MgMnO3 in R-3 | r2SCAN+U | site magnetic moment (max.) 2.64 μB | J<sub>s</sub> 0.72 T | energy by which FM order is favored over the best competing order 2 meV per magnetic atom [measured: ordered moment 2.527 μB (for Mn, 3 K, powder neutron diffraction)]
AlRuO4 in Cmmm | DFT (r2SCAN) | site magnetic moment (max.) 1.31 μB | J<sub>s</sub> 0.00 T | energy by which FM order is favored over the best competing order -32 meV per magnetic atom
Ba<sub>2</sub>LaCu<sub>2</sub>TaO<sub>9</sub> in P4/mmm | DFT (r2SCAN) | site magnetic moment (max.) 0.62 μB | J<sub>s</sub> 0.00 T | absolute value of the spin polarization at E<sub>F</sub> 0.00 % | energy by which FM order is favored over the best competing order -40 meV per magnetic atom
Fe2Ti3O9 in C2/c | DFT (r2SCAN) | site magnetic moment (max.) 3.73 μB | J<sub>s</sub> 0.00 T | energy by which FM order is favored over the best competing order -91 meV per magnetic atom
CoSc9Ga2Ta3Nb9O48 in P1 | DFT (r2SCAN) (remark: the magnetic order is undecided) | site magnetic moment (max.) 2.90 μB | J<sub>s</sub> 0.06 T | energy by which FM order is favored over the best competing order 0.0 meV per magnetic atom
TiCl<sub>2</sub> in P6<sub>3</sub>/mmc | r2SCAN+D4 | site magnetic moment (max.) 0.66 μB | J<sub>s</sub> 0.00 T | energy by which FM order is favored over the best competing order -8 meV per magnetic atom
MnAl<sub>30</sub>GeO<sub>48</sub> in P1 | DFT (r2SCAN) (remark: the magnetic order is undecided) | site magnetic moment (max.) 4.05 μB
Mn<sub>2</sub>CoBe<sub>3</sub> in P6<sub>3</sub>/mmc | DFT (r2SCAN) | site magnetic moment (max.) 3.33 μB | J<sub>s</sub> 0.00 T | absolute value of the spin polarization at E<sub>F</sub> 0.00 % | energy by which FM order is favored over the best competing order -165 meV per magnetic atom
Y<sub>7</sub>Cu<sub>16</sub>TiO<sub>32</sub> in P1 | hybrid DFT (HSE06) (remark: the magnetic order is undecided) | site magnetic moment (max.) 0.71 μB | J<sub>s</sub> 0.18 T | energy by which FM order is favored over the best competing order 0.1 meV per magnetic atom
Sr<sub>2</sub>Ru<sub>3</sub>O<sub>8</sub> in C2/m | DFT (r2SCAN) | site magnetic moment (max.) 1.06 μB | J<sub>s</sub> 0.00 T | energy by which FM order is favored over the best competing order -75 meV per magnetic atom
Cu<sub>2</sub>Mg<sub>7</sub>O<sub>9</sub> in I4/mmm | hybrid DFT (HSE06) (remark: the magnetic order is undecided) | site magnetic moment (max.) 0.75 μB | J<sub>s</sub> 0.00 T | energy by which FM order is favored over the best competing order -16 meV per magnetic atom
Ag<sub>7</sub>Nb<sub>8</sub>O<sub>24</sub> in R3 | DFT (r2SCAN) (remark: the magnetic order is undecided) | site magnetic moment (max.) 0.10 μB | J<sub>s</sub> 0.02 T | energy by which FM order is favored over the best competing order 2 meV per magnetic atom